Q: What does DFT-HSE06 give for LiAuSe (Cmme, No. 67)?
A: The computed energy band gap is 2.43 eV.

Task: estimate the DFT-r2SCAN result for ordered Sr0.5Ca0.5ZrO3 (P2_1/m, No. 11).
Answer: computed energy band gap 4.38 eV

Q: What does DFT-HSE06 give for Li3CuSe2 (Ibam)?
A: The computed energy band gap is 3.12 eV.

Q: What does DFT-PBEsol give for Sb6O13 (Imm2, No. 44)?
A: The computed energy band gap is 1.88 eV.

Q: What does r2SCANh give for Cu2O(SO4) (Fddd, No. 70)?
A: The computed energy band gap is 2.92 eV.

Q: What does HSE06+D3 give for Y2ZnTe4 (Fd-3m, No. 227)?
A: The computed energy band gap is 0.22 eV.

Task: estimate the DFT-HSE06 result for LiNbN2 (P2_1/m, No. 11).
Answer: computed energy band gap 2.06 eV

Q: What does PBE+U give for 2H-BaMnO3 (P6_3/mmc, No. 194)?
A: The computed energy band gap is 2.17 eV.

Task: estimate the DFT-PBE result for Rb3BiO4 (P-42_1c, No. 114).
Answer: computed energy band gap 1.73 eV

Task: estimate the r2SCAN+rVV10 result for NaC10 (Cmmm, No. 65).
Answer: computed energy band gap 0.00 eV

Task: estimate the DFT-HSE06 result for Ra2ThTiO6 (Fm-3m, No. 225).
Answer: computed energy band gap 4.35 eV

Task: estimate the DFT-HSE06 result for RbMn2Zn2As3 (P4mm).
Answer: computed energy band gap 0.97 eV

Task: estimate the GW (G₀W₀@r2SCAN) result for CsSnF3 (R3m, No. 160).
Answer: computed energy band gap 5.90 eV

Task: estimate the r2SCAN+rVV10 result for GeP (P4/mmm, No. 123).
Answer: computed energy band gap 0.00 eV
In experiments on GeP (C2/m), the band gap is 0.9 eV.

Q: What does r2SCANh give for LiAgIn2S4 (I-4, No. 82)?
A: The computed energy band gap is 2.40 eV.

Q: What does DFT-HSE06 give for KTl2O2F3 (R-3m, No. 166)?
A: The computed energy band gap is 1.71 eV.

Q: What does DFT-r2SCAN give for Cr4GeS8 (F-43m)?
A: The computed energy band gap is 0.32 eV.

Q: What does an optimally tuned hybrid give for KHSO4 (P21/c)?
A: The computed energy band gap is 10.18 eV.

Q: What does DFT-HSE06 give for CsGaI4 (P4_2/nmc, No. 137)?
A: The computed energy band gap is 2.91 eV.

Task: estimate the DFT-HSE06 result for K2Be5H12 (P-4, No. 81).
Answer: computed energy band gap 5.34 eV

Task: estimate the DFT-HSE06 result for Sr3CdBr8 (R-3m).
Answer: computed energy band gap 3.77 eV

Task: estimate the HSE06 with spin-orbit coupling result for K2AgBi (Cmcm, No. 63).
Answer: computed energy band gap 1.12 eV

Task: estimate the DFT-HSE06 result for Cs2CuHgCl6 (P42/mnm).
Answer: computed energy band gap 2.33 eV

Q: What does HSEsol give for Be3P2 (I4_1/acd, No. 142)?
A: The computed energy band gap is 1.35 eV.

Task: estimate the DFT-HSE06 result for KTlPb2S3 (Cc, No. 9).
Answer: computed energy band gap 1.85 eV

Task: estimate the DD-r2SCANH with spin-orbit coupling result for MgIn2Se4 (R-3m, No. 166).
Answer: computed energy band gap 1.58 eV

Q: What does DFT-r2SCAN give for ThPtAl (Pnma)?
A: The computed energy band gap is 0.00 eV.

Q: What does DFT-HSE06 give for LaIrO3 (Cmcm)?
A: The computed energy band gap is 2.42 eV.

Q: What does DFT-HSE06 give for Tl2PS3 (P-1, No. 2)?
A: The computed energy band gap is 2.57 eV.

Q: What does r2SCAN+rVV10 give for Ac2ThTe4 (I-42d, No. 122)?
A: The computed energy band gap is 0.00 eV.

Task: estimate the DFT-HSE06 result for KBa(CO3)F (P-6m2).
Answer: computed energy band gap 5.68 eV

Task: estimate the DFT-HSE06 result for LaBiTe (P4/nmm, No. 129).
Answer: computed energy band gap 0.00 eV